Computed values

compound, symmetry, system, method, remark, result, lab value
BaRh2GaAs (barium rhodium gallium arsenide), "I4mm, no. 107", -, PBEsol+DMFT, -, largest lasting moment of a d shell in the paramagnet 0.038 μB; largest instantaneous moment of a d shell 1.172 μB; mass enhancement of the quasiparticles 1.069, -
Pt-In compound Pt3In, "P6_3/mmc, no. 194", -, r²SCAN+rVV10, -, volume 16.1 Å³ per atom, Pt3In (Pm-3m): volume = 15.86 Å³/atom (diffraction)
Ta2ZrMoP4, Pmm2, -, hybrid DFT (HSE06), doubtful: it includes the strain energy of another functional's geometry, formation energy -1.05 eV per atom, -
Au2HgSiS2Se2, Fmm2, on the lattice of Ag2HgSiS2Se2, DFT (PBEsol), without LO-TO splitting, highest zone-center phonon 439 cm⁻¹, -
In3GaSe3S, Cm, at 4 GPa, r²SCAN+D3(BJ), -, lattice constant a 15.85 Å; lattice constant b 3.821 Å; lattice constant c 6.629 Å; density 5.702 g/cm³; mean distance to the nearest neighbour 2.492 Å; shortest distance from Ga to its first shell of neighbours 2.420 Å, -
HfRu4Zn2Ge (hafnium ruthenium zinc germanide), "P4/mmm, no. 123", -, optB88-vdW, -, volume 14.7 Å³ per atom, -
Ti-Au compound TiAu2, "I4/mmm, no. 139", under biaxial strain of -2.4% in the (100) plane, DFT (PBEsol), without LO-TO splitting, highest zone-center phonon 245 cm⁻¹, -
HfZr2MoN4, P-6m2, -, r²SCAN+SOC, -, density of states within about 0.2 eV of the Fermi level 0.460 states/eV per atom, -
Cs2KZrOH5, "I4mm, no. 107", under uniaxial strain of -0.5% in the [100] direction, DD-RSH-CAM+SOC, -, calculated smallest direct gap 5.349 eV, -
YSc3In2N6 (yttrium scandium indium nitride), "P3m1, no. 156", under biaxial strain of +4.5% in the (10-10) plane, r²SCAN-L, -, calculated band gap 0.59 eV, -
RbLiCd3O4 (rubidium lithium cadmium oxide), "Cm, no. 8", under uniaxial strain of +0.5% in the [010] direction, DFT (r2SCAN), -, volume 15.5 Å³ per atom, -
NiPt2Cu2Ga, P2/m, -, DFT (r2SCAN), -, volume 13.0 Å³ per atom, -
Zr3C (zirconium carbide), "Immm, no. 71", -, DFT (PBEsol), -, volume 18.6 Å³ per atom, -
Ba2PtH4, I4/mmm, on the lattice of Sr2PtH4, hybrid DFT (HSE06), -, mean distance to the nearest neighbour 2.132 Å; mean distance from the Ba site to its 8 nearest neighbours 2.610 Å, -
ZnGaNO, "Pmc2_1, no. 26", using the ZnAlNO cell parameters, DFT (PBEsol), -, calculated band gap 1.41 eV, -
Cd5SSe3Te, R3m, +1.2% uniaxial strain along [11-20], PET-MAD-S 1.6 (machine-learned potential), -, lowest optical phonon at the zone centre (negative if imaginary) 23.54 cm⁻¹, -